First-principles data

Ba$_2$BiInO$_6$ in R$\bar{3}$ | r2SCAN | net magnetization 0.00 Bohr magnetons per atom
TiCuGe$_2$ in I4/mmm | r2SCAN | enthalpy of formation -0.27 eV per atom
SnGe$_2$S$_6$ in Ccce | HSE06 | calculated direct band gap 2.14 eV
LaRhGe2 in Cmcm, (131) surface | r2SCAN | electron work function 3.75 eV
lithium indium molybdate in C2/c | a hybrid's calculation of manganese's light (HSE06 ΔSCF on r2SCAN+U's structure, scaled to measurement) | ²E → ⁴A₂ transition energy of Mn⁴⁺ 1.78 eV
B2 thorium monotelluride, (211)-oriented surface | r2SCAN+rVV10 | electron work function 2.96 eV
NaLiSr$_2$H$_6$ in P2$_1$/c | r2SCAN | density 2.61 g/cm³ | E$_{compound}$ − E$_{competing}$ phases 54 meV atom⁻¹ | atomization energy per atom 2.53 eV per atom
Ca$_3$Pb in Pm$\bar{3}$m | PBE | net magnetization 0.00 Bohr magnetons per atom
ZrSeS$_2$ in P2$_1$/m | rev-vdW-DF2 | net magnetization 0.00 Bohr magnetons per atom
NaCaBiCl6 in P312, (2-1-12) surface, against: GaAs | band alignment (HSE06, as a correction to r2SCAN+rVV10) | HSE06 conduction band offset relative to GaAs 0.70 eV | HSE06 valence band offset (hole barrier) from GaAs 2.59 eV | HSE06 min(CBO, VBO) vs. GaAs 0.70 eV
SrLa$_2$C$_6$ in Fmmm | r2SCAN+rVV10 | calculated band gap E$_g$ 0.00 eV
ZnTe with 35% CdTe, doped with 10^17.8 cm⁻³ As, grown at 800 °C with anion share 0.6 | HSE (33% exact exchange) defect energies in mass action | log₁₀ of the hole density in cm⁻³ 17.63 | decimal logarithm of the compensation charge density in cm⁻³ 12.73 | dopant supersaturation -0.303 eV